Calculated properties

DFT-LDA gives cubic perovskite SrNbO₃ (-1.5% strain along the [110] axis, no transverse cell relaxation) (remark: without LO-TO splitting) an ω_max(Γ) of 699 cm-1. MACE-MPA-0 (machine-learned potential) predicts that tetragonal Mn₂Co₃Ni₃ (space group P4̄m2) (remark: without LO-TO splitting) has an ω_max(Γ) of 256 cm-1. PET-MAD-S 1.6 (machine-learned potential) gives trigonal CdHgZnS₃ (space group P3m1) (remark: without LO-TO splitting) an ω_max(Γ) of 323 cm-1. MACE-MPA-0 (machine-learned potential) predicts that rhombohedral Sc₂GaAlO₆ (space group R3) (remark: without LO-TO splitting) has an ω_max(Γ) of 652 cm-1. As measured, unstrained CuGaO2 (rhombohedral delafossite, R-3m) has a highest zone-centre phonon of 729 cm⁻¹ (Raman spectroscopy). DFT (PBE) gives 2H-CuGaO₂ (space group P6₃/mmc) ((0001)-plane biaxial strain: +1.6%, cell clamped out of plane) (remark: without LO-TO splitting) an ω_max(Γ) of 696 cm-1. PET-MAD-S 1.6 (machine-learned potential) gives a 2D sheet of ZrSiTe (remark: without LO-TO splitting) an ω_max(Γ) of 316 cm-1. DFT (PBE) predicts that B1 TiC (at a pressure of 3 GPa) (remark: without LO-TO splitting) has an ω_max(Γ) of 525 cm-1. PET-OMAD-S (machine-learned potential) gives monoclinic CSi₂N₄ (space group P2₁/m) (remark: without LO-TO splitting) an ω_max(Γ) of 1197 cm-1. GFN1-xTB (tight binding) gives a 2D sheet of WS₂ (isotropic in-plane strain of +1.5%) (remark: without LO-TO splitting) an ω_max(Γ) of 440 cm-1. DFT (PBE) predicts that cubic CaLaFe₂O₆ (space group Fm3̄m) (remark: without LO-TO splitting) has an ω_max(Γ) of 590 cm-1. PET-MAD-S 1.6+D3(BJ) (machine-learned potential) gives AuAlF4 (space group Cmmm) (remark: without LO-TO splitting) an ω_max(Γ) of 671 cm-1. PBE+D3(BJ) predicts that monoclinic CaMgCl₄ (space group C2/m) (+1% uniaxial strain parallel to [010]) (remark: without LO-TO splitting) has an ω_max(Γ) of 314 cm-1.